Relaxed structures from a DFT study of interstitial Au in As2Se3 (C2/m)

They can include metastable forms and reference structures, such as a clean host or a free molecule. Learned potentials proposed many of the starting structures, and made any amorphous part.

A periodic cell (20 As, 1 Au and 30 Se atoms, net moment 1 μB), relaxed in HSE06:
51
Lattice="-0.8078 0 9.4708 6.8407 -9.333 0.0162 6.8407 9.333 0.0162" pbc="T T T"
Se 5.059 1.761 0.274
Se 5.118 5.574 0.349
Se 4.874 -5.611 0.388
Se 4.885 -1.923 0.376
Se 11.868 0.05 0.41
As 9.714 -3.72 1.247
As 2.749 1.803 1.184
As 2.643 -1.795 1.344
As 9.535 -0.025 1.34
As 9.432 3.834 1.353
Se 6.998 -0.364 2.356
Se 7.1 -3.938 2.724
Se 6.895 4.038 2.688
Se 7.093 -7.413 2.789
Se 6.982 7.593 2.828
Se 3.328 -3.727 3.15
Se 10.214 -1.901 3.223
Se 3.39 -0.059 3.157
Se 10.052 1.813 3.288
Se 3.529 3.801 3.325
As 7.717 1.76 3.56
As 7.924 -1.965 3.918
As 1.174 0.062 4.09
As 7.943 5.708 4.096
As 8.082 -5.648 4.163
As 4.686 2.317 5.039
As 4.755 -5.709 5.404
As 4.807 5.805 5.351
As 11.667 0.06 5.452
As 4.899 -1.998 5.562
Au 6.938 0.949 5.719
Se 2.62 -1.954 6.269
Se 2.712 1.883 6.295
Se 9.365 3.682 6.334
Se 9.476 -3.69 6.4
Se 9.467 -0.094 6.43
Se 5.841 3.903 6.489
Se 5.771 -3.945 6.747
Se 5.883 7.569 6.721
Se 5.79 -7.468 6.772
Se 5.851 -0.578 7.292
As 3.393 3.743 8.023
As 3.18 -3.854 8.076
As 10.329 -1.827 8.238
As 3.461 -0.085 8.238
As 10.136 1.842 8.319
Se 8.008 -5.619 9.059
Se 7.796 5.534 9.132
Se 8.036 -1.962 9.204
Se 0.999 0.058 9.22
Se 7.835 1.773 9.199

A periodic cell (20 As, 1 Au and 30 Se atoms, charge -1), relaxed in HSE06:
51
Lattice="-0.8078 0 9.4708 6.8407 -9.333 0.0162 6.8407 9.333 0.0162" pbc="T T T"
Se 4.992 -5.496 0.154
Se 11.881 0.126 0.272
Se 4.971 1.713 0.309
Se 4.924 5.393 0.286
As 2.686 1.829 1.266
As 9.503 3.749 1.252
As 9.603 -3.751 1.361
As 2.64 -1.957 1.424
As 9.657 -0.09 1.393
Se 6.856 -3.781 2.734
Se 10.856 -1.919 2.679
Se 7.097 -7.509 2.824
Se 7.208 -0.169 2.789
Se 7.213 3.58 2.838
Se 7.415 7.464 2.793
Se 3.388 3.792 3.099
Se 3.61 -3.796 3.279
Se 3.597 0.028 3.295
Se 10.394 1.74 3.393
As 7.982 -5.644 4.05
As 8.147 1.753 4.196
As 8.215 5.471 4.239
As 7.423 -2.06 4.3
As 1.442 0.043 4.288
Au 9.849 -2.819 4.744
As 4.575 -5.682 5.175
As 4.642 -1.772 5.236
As 5.433 5.754 5.173
As 4.708 1.941 5.278
As 11.713 0.007 5.437
Se 2.461 1.957 6.079
Se 2.403 -1.841 6.173
Se 9.258 3.668 6.178
Se 9.466 -0.098 6.372
Se 5.756 -7.461 6.65
Se 5.645 0.115 6.634
Se 5.439 -3.767 6.683
Se 5.647 3.864 6.684
Se 6 7.477 6.736
Se 8.841 -3.719 6.809
As 3.373 -3.684 8.037
As 10.092 -1.887 8.127
As 3.198 3.784 8.08
As 3.345 -0.055 8.227
As 10.163 1.868 8.21
Se 7.814 -5.762 9.216
Se 7.93 -1.698 9.186
Se 7.88 1.98 9.166
Se 1.021 -0.141 9.303
Se 4.345 -1.894 9.479
Se 7.699 5.589 9.468

A periodic cell (20 As, 1 Au and 30 Se atoms, charge +3), relaxed in HSE06:
51
Lattice="-0.8078 0 9.4708 6.8407 -9.333 0.0162 6.8407 9.333 0.0162" pbc="T T T"
Au 6.841 -3.733 0.021
Se 4.925 -5.575 0.259
Se 4.926 -1.895 0.259
Se 11.875 0.083 0.296
Se 5.035 1.786 0.282
Se 5.125 5.6 0.335
As 2.608 -1.891 1.307
As 2.727 1.803 1.339
As 9.449 3.757 1.323
As 9.755 -3.733 1.436
As 9.57 0.064 1.356
Se 7.115 -7.427 2.69
Se 7.115 -0.042 2.687
Se 7.051 3.712 2.679
Se 7.055 7.487 2.678
Se 7.147 -3.735 2.76
Se 3.345 -3.732 3.124
Se 3.388 -0.02 3.161
Se 10.227 1.887 3.179
Se 3.504 3.74 3.249
Se 10.344 -1.876 3.269
As 1.146 0.008 4.019
As 7.984 1.856 4.034
As 8.109 -5.628 4.076
As 8.107 -1.84 4.075
As 7.982 5.598 4.059
As 4.769 -5.626 5.432
As 4.767 -1.84 5.432
As 4.89 5.601 5.446
As 11.731 0.011 5.487
As 4.888 1.857 5.47
Se 2.531 -1.875 6.242
Se 9.488 -0.019 6.344
Se 2.646 1.884 6.328
Se 9.372 3.743 6.255
Se 9.528 -3.735 6.381
Se 5.727 -3.732 6.75
Se 5.761 -7.424 6.819
Se 5.76 -0.04 6.817
Se 5.82 3.712 6.827
Se 5.823 7.488 6.825
As 3.121 -3.734 8.069
As 10.268 -1.891 8.198
As 3.307 0.064 8.151
As 10.147 1.802 8.166
As 3.427 3.757 8.182
Se 7.949 -5.571 9.247
Se 7.951 -1.892 9.247
Se 1 0.081 9.207
Se 7.841 1.782 9.225
Se 7.75 5.598 9.169

A periodic cell (20 As, 1 Au and 30 Se atoms, charge +3), relaxed in DD-RSH-CAM with forces of up to 0.11 eV/Å left:
51
Lattice="-0.8078 0 9.4708 6.8407 -9.333 0.0162 6.8407 9.333 0.0162" pbc="T T T"
Se 5.045 -5.639 0.266
Se 5.065 -1.881 0.262
Se 4.963 1.906 0.266
Se 4.931 5.604 0.363
Se 11.755 0.007 0.454
As 9.451 -3.71 1.286
As 2.731 2.042 1.285
As 9.544 3.642 1.289
As 2.771 -2.011 1.378
As 9.494 -0.107 1.439
Se 7.203 3.683 2.84
Se 7.083 -7.522 2.9
Se 7.041 -3.781 2.872
Se 7.215 7.498 2.852
Se 7.026 0.032 2.965
Se 3.428 3.66 3.082
Se 3.536 -3.699 3.202
Se 10.218 -1.886 3.186
Se 3.574 0.006 3.395
Se 10.364 1.836 3.451
As 8.038 -5.633 4.185
As 8.021 -1.912 4.211
As 8.139 5.588 4.154
As 1.26 -0.003 4.261
As 8.03 1.839 4.328
As 4.509 1.49 5.143
As 11.324 0.327 5.192
As 4.8 5.307 5.336
As 4.662 -5.466 5.353
As 4.846 -1.944 5.4
Se 9.491 -3.744 6.212
Se 2.63 -1.905 6.286
Se 2.465 1.838 6.319
Se 9.254 0.039 6.35
Se 9.318 3.768 6.394
Se 5.636 -7.331 6.547
Se 5.644 -0.046 6.752
Se 5.756 3.644 6.792
Se 5.707 -3.767 6.895
Au 6.289 6.022 7.341
Se 6.44 8.447 7.254
As 3.288 -0.128 8.119
As 10.076 1.925 8.122
As 3.363 3.695 8.104
As 3.501 -3.776 8.202
As 10.319 -1.781 8.328
Se 7.963 -1.806 9.143
Se 7.837 -5.627 9.201
Se 0.816 -0.253 9.182
Se 7.828 1.95 9.196
Se 7.856 5.555 9.449

A periodic cell (20 As, 1 Au and 30 Se atoms, charge +2, net moment 1 μB), relaxed in DD-RSH-CAM:
51
Lattice="-0.8078 0 9.4708 6.8407 -9.333 0.0162 6.8407 9.333 0.0162" pbc="T T T"
Se 5.128 -5.608 0.207
Se 5.129 -1.859 0.209
Se 11.801 -0.015 0.331
Se 4.96 1.887 0.323
Se 4.959 5.599 0.456
As 9.403 -3.732 1.237
As 2.852 -1.869 1.268
As 9.486 0.018 1.323
As 2.645 1.846 1.311
As 9.69 3.74 1.279
Se 6.925 -3.734 2.561
Se 6.973 -7.53 2.682
Se 6.977 0.063 2.685
Se 7.299 3.771 2.721
Se 7.298 7.429 2.717
Au 5.256 5.599 3.124
Se 3.677 -3.733 3.244
Se 10.055 -1.827 3.182
Se 3.212 3.691 3.166
Se 3.444 0.102 3.277
Se 10.287 1.763 3.299
As 7.791 -5.584 3.985
As 7.794 -1.887 3.985
As 1.188 0.027 4.086
As 8.031 1.836 4.107
As 8.339 5.599 4.171
As 4.819 -5.616 5.353
As 4.824 -1.847 5.357
As 11.642 -0.009 5.423
As 4.811 1.88 5.417
As 4.902 5.598 5.665
Se 9.443 -3.735 6.262
Se 2.611 -1.845 6.278
Se 9.447 3.718 6.289
Se 9.427 -0.069 6.38
Se 2.593 1.934 6.366
Se 5.789 -7.508 6.725
Se 5.776 -3.732 6.709
Se 5.792 0.041 6.735
Se 5.838 3.706 6.869
Se 5.83 7.494 6.865
As 3.426 -3.733 8.094
As 10.128 -1.81 8.199
As 3.384 0.005 8.159
As 10.223 1.864 8.17
As 3.288 3.674 8.187
Se 7.83 -5.627 9.141
Se 7.828 -1.841 9.14
Se 1.065 -0.12 9.177
Se 7.905 1.984 9.193
Se 7.972 5.6 9.282

A periodic cell (20 As, 1 Au and 30 Se atoms, charge +1), relaxed in DD-RSH-CAM with forces of up to 0.13 eV/Å left:
51
Lattice="-0.8078 0 9.4708 6.8407 -9.333 0.0162 6.8407 9.333 0.0162" pbc="T T T"
Se 4.985 1.784 0.193
Se 4.94 -5.579 0.321
Se 5.077 5.522 0.32
Se 4.851 -1.883 0.358
Se 11.912 0.027 0.357
As 9.634 -3.699 1.23
As 9.59 -0.013 1.283
As 2.637 1.793 1.257
As 9.467 3.756 1.296
As 2.597 -1.849 1.365
Se 7.052 -0.107 2.402
Se 7.121 -3.821 2.715
Se 6.983 3.733 2.699
Se 7.133 -7.406 2.826
Se 7.038 7.458 2.931
Se 3.423 -3.761 3.141
Se 10.248 -1.856 3.194
Se 3.419 -0.046 3.15
Se 10.231 1.821 3.239
Se 3.529 3.805 3.31
As 7.921 1.791 3.721
As 7.982 -1.871 3.938
As 8.072 -5.578 4.186
As 1.243 -0.004 4.157
As 8.126 5.641 4.222
As 4.592 2.286 5.043
As 4.806 -5.708 5.393
As 4.795 -1.996 5.444
As 4.751 5.792 5.359
As 11.79 0.031 5.475
Au 6.909 0.975 5.811
Se 2.5 -1.982 6.16
Se 2.569 1.902 6.238
Se 9.393 -3.646 6.347
Se 9.404 3.636 6.311
Se 9.553 -0.065 6.396
Se 5.737 3.88 6.535
Se 5.741 -3.879 6.711
Se 5.85 -7.458 6.794
Se 5.878 7.509 6.787
Se 5.712 -0.597 7.219
As 3.228 -3.848 8.133
As 3.316 3.746 8.083
As 10.314 -1.846 8.208
As 3.323 -0.033 8.224
As 10.199 1.832 8.211
Se 7.896 -5.599 9.132
Se 7.879 1.802 9.123
Se 7.978 -1.914 9.197
Se 7.795 5.53 9.166
Se 0.885 0.034 9.29

A periodic cell (20 As, 1 Au and 30 Se atoms, net moment 1 μB), relaxed in DD-RSH-CAM:
51
Lattice="-0.8078 0 9.4708 6.8407 -9.333 0.0162 6.8407 9.333 0.0162" pbc="T T T"
Se 5.045 1.774 0.266
Se 4.902 -5.607 0.362
Se 4.874 -1.923 0.374
Se 11.884 0.051 0.381
Se 5.114 5.556 0.351
As 2.726 1.793 1.215
As 9.691 -3.736 1.261
As 9.547 -0.034 1.326
As 9.445 3.807 1.336
As 2.62 -1.817 1.35
Se 7.015 -0.339 2.373
Se 7.123 -3.91 2.723
Se 6.923 4.009 2.674
Se 7.108 -7.411 2.789
Se 6.982 7.563 2.834
Se 3.351 -3.728 3.165
Se 10.236 -1.891 3.224
Se 3.4 -0.041 3.159
Se 10.092 1.819 3.29
Se 3.545 3.782 3.306
As 7.748 1.776 3.578
As 7.944 -1.943 3.939
As 1.177 0.046 4.089
As 7.963 5.684 4.109
As 8.093 -5.638 4.165
As 4.687 2.291 5.078
As 4.794 5.8 5.345
As 4.735 -5.696 5.375
As 11.685 0.055 5.438
As 4.865 -1.976 5.518
Au 6.959 0.976 5.767
Se 2.587 -1.943 6.265
Se 2.682 1.881 6.29
Se 9.353 3.675 6.329
Se 9.46 -3.679 6.386
Se 9.476 -0.092 6.427
Se 5.817 3.899 6.524
Se 5.75 -3.918 6.717
Se 5.874 7.556 6.728
Se 5.782 -7.453 6.753
Se 5.829 -0.597 7.276
As 3.202 -3.841 8.092
As 3.388 3.736 8.067
As 10.324 -1.846 8.239
As 3.428 -0.081 8.22
As 10.154 1.846 8.275
Se 7.98 -5.614 9.082
Se 7.799 5.54 9.137
Se 8.022 -1.959 9.211
Se 0.975 0.049 9.23
Se 7.843 1.79 9.193

A periodic cell (20 As, 1 Au and 30 Se atoms, charge -1), relaxed in DD-RSH-CAM:
51
Lattice="-0.8078 0 9.4708 6.8407 -9.333 0.0162 6.8407 9.333 0.0162" pbc="T T T"
Se 5.126 -1.9 0.027
Se 4.995 -5.512 0.155
Se 11.883 0.102 0.258
Se 4.982 1.741 0.296
Se 4.929 5.412 0.276
As 2.688 1.849 1.283
As 9.515 3.734 1.259
As 9.591 -3.722 1.36
As 2.674 -1.945 1.413
As 9.652 -0.087 1.399
Se 6.867 -3.778 2.713
Se 10.871 -1.911 2.686
Se 7.116 -7.518 2.81
Se 7.193 -0.151 2.759
Se 7.209 3.604 2.828
Se 7.402 7.456 2.792
Se 3.403 3.788 3.11
Se 3.617 -3.796 3.27
Se 3.618 0.027 3.289
Se 10.402 1.759 3.376
As 7.995 -5.653 4.055
As 8.153 1.764 4.189
As 8.194 5.492 4.245
As 7.407 -2.044 4.273
As 1.454 0.008 4.283
Au 9.848 -2.821 4.744
As 4.565 -5.647 5.181
As 4.663 -1.793 5.229
As 5.449 5.738 5.198
As 4.703 1.931 5.286
As 11.699 0.016 5.43
Se 2.454 1.937 6.098
Se 2.396 -1.841 6.181
Se 9.237 3.668 6.184
Se 9.452 -0.093 6.359
Se 5.646 0.09 6.644
Se 5.737 -7.451 6.661
Se 5.451 -3.759 6.686
Se 5.664 3.845 6.714
Se 8.824 -3.727 6.802
Se 5.99 7.473 6.756
As 3.34 -3.696 8.05
As 10.105 -1.914 8.127
As 3.202 3.782 8.073
As 3.332 -0.038 8.222
As 10.161 1.848 8.193
Se 7.812 -5.739 9.229
Se 7.926 -1.716 9.196
Se 7.868 1.954 9.179
Se 1.016 -0.125 9.3
Se 7.724 5.594 9.451

A periodic cell (20 As, 1 Au and 30 Se atoms, charge +3), relaxed in DD-RSH-CAM:
51
Lattice="-0.8078 0 9.4708 6.8407 -9.333 0.0162 6.8407 9.333 0.0162" pbc="T T T"
Au 6.841 -3.733 0.021
Se 4.903 -5.587 0.261
Se 4.904 -1.883 0.26
Se 11.886 0.091 0.291
Se 5.045 1.778 0.276
Se 5.132 5.601 0.336
As 2.588 -1.883 1.308
As 2.726 1.812 1.345
As 9.429 3.748 1.324
As 9.747 -3.733 1.436
As 9.569 0.054 1.362
Se 7.118 -7.42 2.685
Se 7.118 -0.049 2.682
Se 7.037 3.715 2.687
Se 7.04 7.485 2.687
Se 7.151 -3.735 2.797
Se 3.343 -3.732 3.121
Se 3.382 -0.029 3.167
Se 10.221 1.897 3.185
Se 10.349 -1.871 3.278
Se 3.509 3.736 3.258
As 1.134 0.01 4.027
As 7.972 1.854 4.043
As 8.106 -5.628 4.104
As 8.104 -1.841 4.104
As 7.981 5.598 4.071
As 4.772 -5.625 5.404
As 4.77 -1.84 5.404
As 4.891 5.601 5.434
As 11.744 0.013 5.479
As 4.9 1.855 5.462
Se 2.526 -1.871 6.232
Se 9.367 3.738 6.246
Se 9.495 -0.029 6.338
Se 2.652 1.893 6.323
Se 9.53 -3.735 6.384
Se 5.724 -3.732 6.712
Se 5.758 -7.418 6.823
Se 5.758 -0.047 6.821
Se 5.834 3.714 6.818
Se 5.838 7.485 6.817
As 3.128 -3.734 8.069
As 3.308 0.054 8.144
As 10.288 -1.882 8.197
As 10.148 1.812 8.16
As 3.447 3.749 8.181
Se 7.971 -5.583 9.246
Se 7.973 -1.88 9.245
Se 0.989 0.089 9.212
Se 7.83 1.774 9.23
Se 7.743 5.598 9.169

A periodic cell (20 As and 30 Se atoms), relaxed in HSE06:
50
Lattice="-0.8078 0 9.4708 6.8407 -9.333 0.0162 6.8407 9.333 0.0162" pbc="T T T"
Se 5.035 1.953 0.239
Se 4.992 5.618 0.248
Se 5.031 -5.6 0.279
Se 5.047 -1.859 0.259
Se 11.835 -0.056 0.284
As 9.47 -3.748 1.174
As 2.719 -1.891 1.209
As 9.551 3.751 1.247
As 9.579 -0.151 1.33
As 2.758 2.033 1.272
Se 7.124 -7.497 2.81
Se 7.064 -3.727 2.755
Se 7.091 0.041 2.792
Se 7.136 3.704 2.76
Se 7.156 7.555 2.77
Se 10.253 -1.846 3.166
Se 3.436 3.74 3.158
Se 3.444 -3.728 3.253
Se 3.549 0.01 3.396
Se 10.356 1.856 3.386
As 8.07 -5.577 4.089
As 8.04 -1.867 4.079
As 8.059 5.614 4.068
As 1.258 0.031 4.181
As 8.089 1.867 4.165
As 4.589 1.63 5.15
As 4.719 -5.609 5.332
As 4.726 -1.919 5.346
As 11.462 0.138 5.265
As 4.936 5.62 5.484
Se 9.507 -3.709 6.173
Se 2.551 -1.88 6.347
Se 9.328 0.036 6.332
Se 2.521 1.85 6.295
Se 9.39 3.749 6.346
Se 5.716 -7.461 6.615
Se 5.719 -0.037 6.581
Se 5.696 -3.756 6.811
Se 5.686 7.546 6.829
Se 5.721 3.768 6.859
As 10.282 -1.856 8.11
As 3.299 -0.042 8.087
As 10.1 1.889 8.118
As 3.524 3.74 8.07
As 3.498 -3.752 8.171
Se 1.048 -0.05 9.136
Se 7.799 -5.624 9.244
Se 7.803 -1.843 9.243
Se 7.862 1.952 9.156
Se 7.864 5.612 9.3

A periodic cell (20 As, 1 Au and 30 Se atoms, charge +3), relaxed in HSE06:
51
Lattice="-0.8078 0 9.4708 6.8407 -9.333 0.0162 6.8407 9.333 0.0162" pbc="T T T"
Se 8.681 5.576 0.035
Se 5.048 -5.638 0.278
Se 5.075 -1.887 0.302
Se 4.995 1.957 0.298
Se 4.931 5.623 0.39
Se 11.729 -0.021 0.492
As 9.444 -3.73 1.203
As 9.557 3.587 1.217
As 2.768 2.072 1.285
As 2.799 -1.994 1.422
As 9.495 -0.181 1.435
Se 7.165 3.654 2.819
Se 7.17 7.521 2.829
Se 7.06 -7.505 2.889
Se 6.982 -3.776 2.86
Se 6.96 0.019 3.008
Se 3.375 3.669 3.072
Se 3.473 -3.695 3.216
Se 10.147 -1.863 3.174
Se 3.521 0.028 3.443
Se 10.333 1.848 3.442
As 8.069 5.577 4.095
As 8.002 -5.604 4.161
As 7.953 -1.928 4.202
As 1.196 0.015 4.252
As 8.005 1.833 4.317
As 11.336 0.349 5.131
As 4.525 1.487 5.151
As 4.714 -5.452 5.365
As 4.817 -1.936 5.44
As 4.956 5.326 5.4
Se 9.614 -3.722 6.16
Se 2.609 -1.89 6.346
Se 9.295 0.056 6.346
Se 2.498 1.846 6.358
Se 9.368 3.776 6.378
Se 5.664 -7.346 6.505
Se 5.667 -0.055 6.728
Se 5.839 3.603 6.808
Se 5.719 -3.752 6.93
Au 6.368 5.952 7.436
Se 6.274 8.378 7.406
As 10.026 1.934 8.011
As 3.25 -0.153 8.082
As 3.421 3.666 8.097
As 3.554 -3.77 8.283
As 10.371 -1.778 8.351
Se 7.977 -1.818 9.11
Se 0.862 -0.233 9.126
Se 7.814 1.997 9.082
Se 7.875 -5.63 9.151

A periodic cell (20 As, 1 Au and 30 Se atoms, charge -1), relaxed in HSE06:
51
Lattice="-0.8078 0 9.4708 6.8407 -9.333 0.0162 6.8407 9.333 0.0162" pbc="T T T"
Se 1.691 0.033 0.013
Se 5.172 1.872 0.03
Se 5.023 -1.724 0.189
Se 5.052 -5.449 0.277
Se 11.784 -0.174 0.333
Se 5 5.494 0.337
As 9.551 -3.739 1.302
As 2.692 -1.815 1.253
As 9.623 0.026 1.399
As 9.674 3.679 1.426
As 2.656 1.826 1.455
Se 10.882 1.85 2.71
Se 7.423 -7.439 2.819
Se 6.873 -0.007 2.758
Se 7.229 3.604 2.817
Se 7.124 -3.742 2.855
Se 7.242 7.358 2.877
Se 10.236 -1.768 3.145
Se 3.623 -0.034 3.308
Se 3.618 3.805 3.331
Se 3.57 -3.815 3.413
As 7.997 -1.87 4.084
As 8.165 5.518 4.225
As 8.302 -5.526 4.332
As 1.389 -0.084 4.266
As 7.438 1.711 4.334
Au 9.866 0.953 4.775
As 4.588 -1.901 5.196
As 12.294 0.195 5.217
As 4.66 1.986 5.251
As 4.727 5.72 5.309
As 4.897 -5.559 5.45
Se 9.321 -3.614 6.121
Se 2.433 -1.902 6.187
Se 2.429 1.937 6.213
Se 9.499 3.674 6.408
Se 5.768 -3.688 6.679
Se 5.471 0.009 6.712
Se 5.65 3.88 6.658
Se 5.663 7.634 6.716
Se 6.018 -7.422 6.778
Se 8.85 0.054 6.84
As 10.059 -1.774 8.123
As 3.396 0.082 8.057
As 3.346 -3.69 8.23
As 10.111 1.878 8.152
As 3.366 3.719 8.257
Se 7.949 2.079 9.217
Se 7.896 5.743 9.194
Se 7.872 -5.703 9.345
Se 7.84 -1.981 9.257

A periodic cell (20 As, 1 Au and 30 Se atoms, charge +3), relaxed in DD-RSH-CAM:
51
Lattice="-0.8078 0 9.4708 6.8407 -9.333 0.0162 6.8407 9.333 0.0162" pbc="T T T"
Se 8.682 5.566 0.025
Se 5.056 -5.65 0.267
Se 5.085 -1.882 0.293
Se 4.998 1.948 0.294
Se 4.936 5.629 0.379
Se 11.725 -0.002 0.488
As 9.443 -3.719 1.232
As 9.556 3.597 1.233
As 2.759 2.061 1.288
As 2.798 -2.003 1.42
As 9.473 -0.149 1.429
Se 6.992 -3.779 2.847
Se 7.18 3.666 2.833
Se 7.185 7.512 2.838
Se 7.074 -7.508 2.892
Se 6.968 0.038 3.005
Se 3.403 3.662 3.083
Se 3.505 -3.703 3.227
Se 10.164 -1.852 3.179
Se 3.537 0.018 3.43
Se 10.352 1.845 3.439
As 8.094 5.579 4.123
As 8.015 -5.601 4.168
As 7.962 -1.922 4.195
As 1.213 0.005 4.265
As 8.023 1.841 4.338
As 11.333 0.329 5.143
As 4.522 1.498 5.154
As 4.705 -5.47 5.353
As 4.808 -1.934 5.416
As 4.915 5.3 5.351
Se 9.591 -3.723 6.168
Se 2.601 -1.893 6.334
Se 9.269 0.043 6.341
Se 2.479 1.845 6.353
Se 9.351 3.779 6.372
Se 5.66 -7.358 6.524
Se 5.652 -0.052 6.744
Se 5.817 3.592 6.778
Se 5.711 -3.754 6.907
Au 6.363 5.963 7.388
Se 6.271 8.406 7.405
As 10.042 1.921 8.023
As 3.266 -0.137 8.09
As 3.415 3.674 8.1
As 3.544 -3.771 8.268
As 10.366 -1.768 8.347
Se 7.965 -1.82 9.123
Se 7.809 1.989 9.1
Se 7.868 -5.625 9.164
Se 0.849 -0.237 9.161

A periodic cell (20 As, 1 Au and 30 Se atoms, charge -1), relaxed in DD-RSH-CAM:
51
Lattice="-0.8078 0 9.4708 6.8407 -9.333 0.0162 6.8407 9.333 0.0162" pbc="T T T"
Se 5.149 1.872 0.049
Se 5.016 -1.742 0.182
Se 5.067 -5.456 0.273
Se 11.791 -0.144 0.32
Se 5.001 5.508 0.324
As 9.55 -3.716 1.326
As 2.698 -1.823 1.272
As 9.612 0.04 1.391
As 2.688 1.829 1.442
As 9.674 3.684 1.419
Se 6.885 -0.011 2.745
Se 10.899 1.86 2.708
Se 7.425 -7.434 2.822
Se 7.132 -3.75 2.839
Se 7.229 3.634 2.802
Se 7.222 7.371 2.866
Se 10.257 -1.775 3.162
Se 3.644 -0.019 3.311
Se 3.634 3.795 3.318
Se 3.574 -3.813 3.389
As 8.01 -1.89 4.092
As 8.169 5.545 4.227
As 8.312 -5.547 4.332
As 1.379 -0.076 4.253
As 7.415 1.727 4.308
Au 9.866 0.953 4.775
As 4.577 -1.878 5.194
As 12.317 0.179 5.242
As 4.672 1.976 5.262
As 4.722 5.694 5.304
As 4.886 -5.543 5.443
Se 9.318 -3.617 6.145
Se 2.417 -1.892 6.2
Se 2.41 1.923 6.212
Se 9.479 3.682 6.39
Se 5.759 -3.681 6.694
Se 5.469 0.004 6.707
Se 5.665 3.869 6.669
Se 5.663 7.606 6.732
Se 6.007 -7.419 6.792
Se 8.832 0.045 6.842
As 10.059 -1.779 8.13
As 3.365 0.078 8.069
As 3.347 -3.715 8.207
As 10.12 1.863 8.16
As 3.36 3.727 8.24
Se 7.941 2.049 9.231
Se 7.894 5.731 9.208
Se 7.825 -1.974 9.262
Se 7.879 -5.686 9.352
Se 0.907 0.033 9.463

A periodic cell (20 As, 1 Au and 30 Se atoms, net moment 1 μB), relaxed in r2SCAN+rVV10:
51
Lattice="-0.8078 0 9.4708 6.8407 -9.333 0.0162 6.8407 9.333 0.0162" pbc="T T T"
Se 5.053 -1.943 0.314
Se 4.907 -5.674 0.381
Se 11.759 -0.01 0.374
Se 5.107 1.835 0.376
Se 5.038 5.639 0.372
As 2.71 -1.932 1.239
As 9.543 -3.788 1.316
As 9.444 0.065 1.321
As 2.821 1.828 1.288
As 9.467 3.772 1.352
Se 6.982 -4.067 2.381
Se 7.073 -7.633 2.701
Se 6.902 0.278 2.661
Se 7.062 7.512 2.735
Se 6.96 3.837 2.796
Se 3.391 -3.77 3.17
Se 10.189 1.876 3.191
Se 3.376 3.698 3.214
Se 10.123 -1.909 3.268
Se 3.514 0.031 3.252
As 7.778 -1.959 3.575
As 7.917 -5.679 3.949
As 1.228 -0.047 4.098
As 7.944 1.955 4.09
As 7.989 5.65 4.086
As 4.806 -1.446 5.136
As 11.606 -0.084 5.39
As 4.828 2.051 5.385
As 4.832 5.666 5.413
As 4.88 -5.686 5.523
Au 6.988 -2.764 5.741
Se 2.762 -1.893 6.3
Se 9.369 -0.051 6.303
Se 9.435 3.686 6.289
Se 9.435 -3.821 6.405
Se 2.626 1.898 6.356
Se 5.86 0.178 6.624
Se 5.775 -7.631 6.732
Se 5.874 3.844 6.743
Se 5.795 7.472 6.764
Se 5.858 -4.308 7.282
As 3.394 -0.016 8.103
As 10.063 1.781 8.115
As 3.415 -3.791 8.217
As 3.455 3.726 8.234
As 10.141 -1.881 8.256
Se 1.105 -0.023 9.074
Se 7.789 1.822 9.124
Se 7.991 -5.699 9.212
Se 7.82 -1.926 9.174
Se 7.824 5.641 9.206
